Simulation summary

HSE gives SnSi₄O₉ (space group #5) a theoretical lowest direct band-gap energy E_dir of 4.574 eV. HSE predicts that Ca₂In₃GaTe₈ (space group #6) (+3.6% (010) biaxial strain) has a theoretical lowest direct band-gap energy E_dir of 1.744 eV, an E(ε) − E(0) of 15.33 meV per atom and an avg. in-plane stress (+ = tension) of 1.839 GPa. HSE gives chalcopyrite MgSiN₂ (space group #122) (+1.5% axial strain in the [110] direction) a theoretical lowest direct band-gap energy E_dir of 4.983 eV. As measured, MgSiN2 (Pna21) has a smallest direct gap of 6.35 eV (film, optical transmittance). r²SCAN+rVV10 gives PbZn₃Se₃Te (space group #160) (constrained to the CdZn₃Se₃Te lattice) a theoretical lowest direct band-gap energy E_dir of 1.366 eV. TASK predicts that Al₂BP₂As (space group #156) (+0.5% (0001) biaxial strain) has a theoretical lowest direct band-gap energy E_dir of 1.777 eV. HSE06+D3(BJ) gives ZnBiI (space group Cmcm) (-0.8% uniaxial strain along [001]) a theoretical lowest direct band-gap energy E_dir of 0.616 eV. DD-r²SCANH predicts that NaRhSSe (space group #160) has a theoretical lowest direct band-gap energy E_dir of 1.562 eV. DD-r²SCANH gives CaN₂Cl₂ (space group #12) a theoretical lowest direct band-gap energy E_dir of 10.22 eV.